DFT results

Task: estimate the r2SCAN+rVV10 result for nitronium nitrate (dinitrogen pentoxide).
Answer: volume 11.3 Å³ per atom
Measurements on it find a volume of 11.89 Å³/atom (diffraction).

Q: What does r²SCAN give for Sm2Bi [I4/mmm]?
A: The volume is 30.8 Å³ per atom.

Task: estimate the HSE06 result for ordered Cs0.5Li1.5CdSe2 [Imm2, #44].
Answer: calculated band gap 2.56 eV

Q: What does G0W0 from r2SCAN give for YIn3Cl6 [P21]?
A: The calculated excess of the least direct gap over the band gap by G0W0, before the exciton is 0.02 eV.

Q: What does r2SCAN+rVV10 give for KNa3WO5 [C2/m, #12]?
A: The shear modulus is 26 GPa and the Young's modulus is 68 GPa.

Task: estimate the r2SCAN+rVV10 result for half-Heusler lithium zinc phosphide.
Answer: bulk modulus 72 GPa

Q: What does PBE give for Na7Bi3 [I4/m, #87]?
A: The volume is 29.2 Å³ per atom.

Q: What does PBE give for Fe2Cr5S8 [P-3m1, #164]?
A: The net magnetic moment is 0.58 μB per atom.

Q: What does r²SCAN give for BaZr(BO3)2 [R-3]?
A: The density is 4.37 g/cm³, the energy above competing phases is -29 meV/atom and the cohesive energy is 6.89 eV/atom.

Q: What does HSE06 give for Ag3SbTe3 [R-3, #148]?
A: The calculated band gap is 0.92 eV.

Q: What does r2SCAN+rVV10 give for KCuScSe3 [Cmcm, #63]?
A: The net magnetic moment is 0.00 μB per atom.

Q: What does r²SCAN give for Na3Nb4O8 [P-6m2, #187]?
A: The volume is 11.7 Å³ per atom.

Q: What does r2SCAN+rVV10 give for Li3Co3Te2O12 [P-1, #2] (remark: the magnetic order is undecided)?
A: The largest atomic moment is 2.90 μB, the magnetisation is 0.24 T and the lead of parallel spins over the best other order is 0.0 meV per magnetic atom.

Q: What does r2SCAN+U+rVV10 give for Li2MnCl4 [Imma, #74]?
A: The formation energy is -1.88 eV per atom.

Q: What does r²SCAN give for Sr2GaSbO6 [I4/m]?
A: The net magnetic moment is 0.00 μB per atom.

Q: What does r²SCAN give for TiV3Al2C2 [P3m1, #156]?
A: The volume is 12.3 Å³ per atom.